DFT results

PBE0@PBE run on Si₂P₂O in Cmc2₁, No. 36 finished: computed energy band gap = 2.86 eV
RPBE run on ordered Ga₀.₇₅In₀.₂₅P in Cm, No. 8 finished: mean atomic volume = 23.2 A^3/atom
DFT (PBE) run on (100) Ru₂CuAl surface in Pmn2₁, No. 31, d_slab = 6.5 Å (remark: doubtful: it includes the strain energy of another functional's geometry) finished: surface energy per unit area = 1.57 J/m2
DFT (PBEsol) run on SrLaCuBO₅ in P4bm, No. 100 finished: ρ_calc = 5.739 g/cm3, average nearest-neighbor distance ⟨dNN⟩ = 1.834 Å, cell length a = 5.449 Å, unit cell dimension c = 7.424 Å, mean separation ⟨d⟩ between strontium and its 8 closest neighbors = 2.743 Å
DFT (PBEsol) run on Li2Cu2SeTe in P4mm, Bi substituting for Te, 1 in 4 finished: substitution energy E_sub = 1.20 eV
DFT (PBE) run on HfZrO4 in P21/m, neutral Hf vacancy, 24-atom cell (remark: doubtful) finished: total spin magnetic moment of the cell = 4 Bohr magnetons, largest single-site spin moment (m_max) = 0.613 Bohr magnetons
DFT (PBEsol) run on AlZrNi2In in Cmmm (remark: doubtful: the average over energy may be far from the value at the Fermi level itself, and can even change the other way) finished: electronic density of states near the Fermi level (within about 0.4 eV) = 0.617 states/eV per atom
DFT-LDA run on CoNiSi₄ in P4/nmm, No. 129 finished: electronic density of states near the Fermi level (within about 0.4 eV) = 0.189 states/eV per atom
DFT (PBEsol) run on (110) CrTiHfN₃ surface in I4mm, No. 107, d_slab = 4.3 Å finished: workfunction = 2.75 eV
PET-OMat-S (machine-learned potential) run on Fe in I4/mmm, No. 139, neutral N interstitial, vs. pure elements, 32 atoms/cell (remark: doubtful) finished: formation energy E_f = -0.15 eV
hybrid DFT (HSE06) run on Si₂CO₂, substitutional Ga on the Si site in a sheet, 1 out of 8 finished: computed energy gap between occupied and unoccupied states = 0.000 eV
DFT (PBEsol) run on PtAs2 in P-3m1, (10-11) surface, 15.7 Å film (remark: doubtful: it includes the strain energy of another functional's geometry) finished: surface energy per unit area = 0.68 J/m2
DFT-LDA run on In₃NAs₂ in P3m1, No. 156, neutral In-site vacancy (next to 4 As), vs. pure elements, 24 atoms/cell (remark: doubtful) finished: formation energy E_f = 1.98 eV
DFT (PBEsol) run on PbSiC2 in P-4m2 finished: mean atomic volume = 13.7 A^3/atom
r²SCAN+rVV10 run on NbSb₅O₆ in I4/mmm, No. 139 finished: E_form = -0.83 eV/atom
DFT (r2SCAN) run on ordered InAs₀.₂₅P₀.₇₅ in P4̄3m, No. 215, neutral P-site vacancy, vs. pure elements, 32 atoms/cell finished: formation energy E_f = 2.84 eV
DFT (r2SCAN) run on Mg₃ZnS₃O in Amm2, No. 38 finished: cell length a = 3.670 Å, b lattice parameter = 8.949 Å, unit cell dimension c = 8.096 Å
DFT-LDA run on Bi2S3 in R-3m, sheet, 2 layers finished: computed energy band gap = 0.71 eV; vs measured: bulk Bi2S3 (Pnma): band gap 1.3 eV (direct)
PBE0@PBE run on (101̄0) wurtzite AlP surface, d_slab = 13.5 Å finished: computed energy band gap = 3.17 eV; vs measured: bulk AlP (F-43m): band gap 2.5 eV (4 K, excitonic edge of the indirect gap)
MEAM (force field) run on Mn in P4132, (001) surface, 4.4 Å film finished: surface energy per unit area = 1.56 J/m2
DFT (PBE) run on (112̄0) ordered In₀.₆Ga₀.₂Al₀.₂As surface in R3m, No. 160, d_slab = 4.2 Å finished: conduction band minimum below the vacuum level = 3.41 eV
DFT (PBE) run on Al₇P₃Sb₄ in C2, No. 5 (remark: doubtful) finished: average electron effective mass = 0.34 m0
DFT (PBEsol) run on SrCd₂PSb in P3m1, No. 156 finished: bulk modulus B = 50 GPa
DFT-LDA run on (112̄0) ordered In₀.₅Al₀.₅P surface in P3m1, No. 156, d_slab = 14.0 Å (remark: doubtful: it includes the strain energy of another functional's geometry) finished: surface energy per unit area = 0.80 J/m2
DFT (PBEsol) run on L21 LaCu₂In, neutral La-site vacancy, supercell of 32 atoms finished: average outward relaxation of the first-neighbor shell around the defect = -0.767 Å, maximum host-atom displacement = 0.767 Å
r²SCAN+D4 run on 3C-SiC in F-43m, (110) surface, 6.2 Å film, hydrogen-capped finished: conduction band minimum below the vacuum level = 2.52 eV
DFT-LDA run on (112̄0) PtAs surface in P6₃/mmc, No. 194, d_slab = 7.8 Å finished: computed energy band gap = 0.00 eV
DFT (PBEsol) run on InTaS2Se2 in P21/c finished: E_form = -0.52 eV/atom
DFT (PBE) run on (001) Al₄GeO₈ surface in C2/m, No. 12, d_slab = 15.2 Å finished: surface energy per unit area = 1.41 J/m2
PBE+D3(BJ) run on CdI2-type CoO₂, 2D sheet, 2 monolayers finished: workfunction = 7.64 eV
DFT (PBE) run on zinc-blende AlAs in F-43m, (110) surface, 4.1 Å film finished: conduction band minimum below the vacuum level = 3.68 eV; vs measured: AlAs (F-43m): electron affinity 3.5 eV (300 K)
DFT (PBE) run on LaRu₂P₂ in I4/mmm, No. 139, substitutional Se on the P site, 1 out of 10 finished: electronic density of states near the Fermi level (within about 0.4 eV) = 0.516 states/eV per atom